Li2PbTa2O7 (space group I4/mmm) by HSE06@PBE -> calculated direct band gap 4.707 eV
InB2AlN4 (space group P3m1) by DFT-PBE -> calculated direct band gap 0.561 eV
Ti2N2S (space group Cmc21) by DFT-HSE06 -> calculated direct band gap 2.303 eV
Pb2TiZrO6 (space group Pmm2) by TPSS -> calculated direct band gap 2.309 eV
MgZn3O4 (space group Amm2) by PBE0@PBE -> calculated direct band gap 3.858 eV; vs experimental value: MgZn3O4 (alloy, P63mc): band gap 3.83 eV (film, optical absorption)
ZrS2, sheet by HSE06@PBE -> calculated direct band gap 2.893 eV
Al2AsSb (space group P3m1) by DFT-HSE06 -> calculated direct band gap 0.968 eV
Sr2HfZrO6 (space group Fm-3m) by DFT-HSE06 -> calculated direct band gap 5.117 eV